As measured, ZnF2 (P42/mnm) has a volume of 11.56 Å³/atom (diffraction). According to optB88-vdW, rutile zinc(II) fluoride [P42/mnm, #136] has a volume of 12.0 Å³ per atom.

At the DFT-PBEsol level, cubic PtSbSc [F-43m, #216] (on the lattice of ScNiSb) shows a mean distance to the nearest neighbour of 2.614 Å and a mean distance from the Pt site to its 8 nearest neighbours of 2.614 Å.

As measured, unstrained Ni3S2Sn2 (R-3m) has a volume of 16.25 Å³/atom (diffraction). According to DFT-PBEsol, shandite Ni3S2Sn2 (+0.75% biaxial strain in the (0001) plane) has a volume of 16.0 Å³ per atom.

According to PW91, 2H-aluminium nitride has a hole mass (harmonic mean over directions) of 0.674 m_e.

According to MACE-MPA-0 (machine-learned potential), tetragonal AlRuTi2 [P4/mmm, #123] has an energy of formation of -0.52 eV per atom.

According to GW (G0W0 from PBE), tetragonal ordered Ge0.25Si0.75 [P-4m2, #115] (-1.6% biaxial strain in the (001) plane) has a calculated smallest direct gap of 1.156 eV.

At the rev-vdW-DF2 level, Heusler TiCu2In [Fm-3m] (remark: doubtful: it includes the strain energy of another functional's geometry) shows an energy of formation of -0.12 eV per atom.

Experimentally, GaP (F-43m) has a volume of 20.24 Å³/atom (diffraction). According to DFT-PBEsol, 3C-gallium monophosphide has a volume of 20.1 Å³ per atom.